At the r2SCAN+SOC level, Ca3Pd4Bi2 [C2/m] shows a volume of 23.6 Å3/atom.
At the PET-OMat-S (machine-learned potential) level, HfTa2WC4 [Cm] shows a volume of 11.3 Å3/atom.
At the PET-OMat-S (machine-learned potential) level, CrPd3Cu3 [P63/m] (remark: not the ground state) shows a volume of 13.8 Å3/atom.
At the HSE06 level, YBiO2Se [Cmcm] shows a volume of 17.9 Å3/atom.
At the r2SCAN level, AuRhGeS4 [Imma] shows a volume of 18.5 Å3/atom.
According to r2SCAN, InGa3SbAs3 [Pmm2] (remark: doubtful: two programs disagree under PBEsol) has a volume of 25.6 Å3/atom.
According to PBEsol, Pd3PtAu2Zn2 [I4mm] has a volume of 14.8 Å3/atom.
According to MACE-MPA-0 (machine-learned potential), Ca12Sn3SiO4 [P4/mmm] has a volume of 22.8 Å3/atom.
At the r2SCAN level, YGaAl2 [P4/mmm] shows a volume of 19.0 Å3/atom.
According to r2SCAN+D3(BJ), Ra2GeO4 [I4/mmm] has a volume of 15.8 Å3/atom.
At the r2SCAN level, MgPdAu6 [I4/mmm] shows a volume of 17.0 Å3/atom.
At the r2SCAN+D3(BJ)-ATM+SOC level, D024 TiPt3 [P63/mmc] shows a volume of 15.0 Å3/atom. In the lab, TiPt3 (P-3m1) shows a volume of 14.61 Å³/atom (diffraction).
According to PBEsol, PtAgCu2 [R-3m] has a volume of 13.8 Å3/atom.
At the PBEsol level, V5SeS3 [Cm] shows a volume of 14.0 Å3/atom.
According to r2SCAN, InScAl2O6 [Cm] has a volume of 10.0 Å3/atom.
At the PET-MAD-S 1.6 (machine-learned potential) level, ScAlInTe4 [Imma] shows a volume of 31.4 Å3/atom.